formula  symmetry  system  theory  average volume per atom [A^3/atom]  expt.
YSc2N3  Immm, No. 71  -  SevenNet-l3i5 (machine-learned potential)  12.7  -
SnMgO2  P4mm, No. 99  at 2 GPa  LDA  15.4  -
Nb2AlC MAX phase  P6_3/mmc, No. 194  -  PET-OMAD-S (machine-learned potential)  14.3  -
HfVTiN3  P3m1  -  MACE-MPA-0 (machine-learned potential)  10.0  -
VN  P-62m  -  MACE-MPA-0 (machine-learned potential)  9.3  VN (Fm-3m): volume = 8.77 Å³/atom (diffraction)
double perovskite Ba2FeMoO6  Fm-3m  at 4 GPa  SevenNet-0 (machine-learned potential)  13.6  Ba2FeMoO6 (Fm-3m) at ambient pressure: volume = 13.13 Å³/atom (diffraction)
HfNiGe  F-43m  -  PBE  16.9  -
LiAg2Sb  Fm-3m, No. 225  -  PBEsol  18.3  -
LiMgPdAu  F-43m  -  PBE  16.4  -
hcp zinc  P6_3/mmc, No. 194  +0.75% biaxial strain in the (11-20) plane  PBEsol  14.2  unstrained Zn (P63/mmc): volume = 15.21 Å³/atom (diffraction)
D022 VAl3  I4/mmm  +3.6% biaxial strain in the (001) plane  LDA  14.9  -
3R-calcium disilicide  R-3m, No. 166  started as R-3m (form 1)  PBEsol+D3(BJ)  21.2  CaSi2 (P-3m1): volume = 22.25 Å³/atom (diffraction)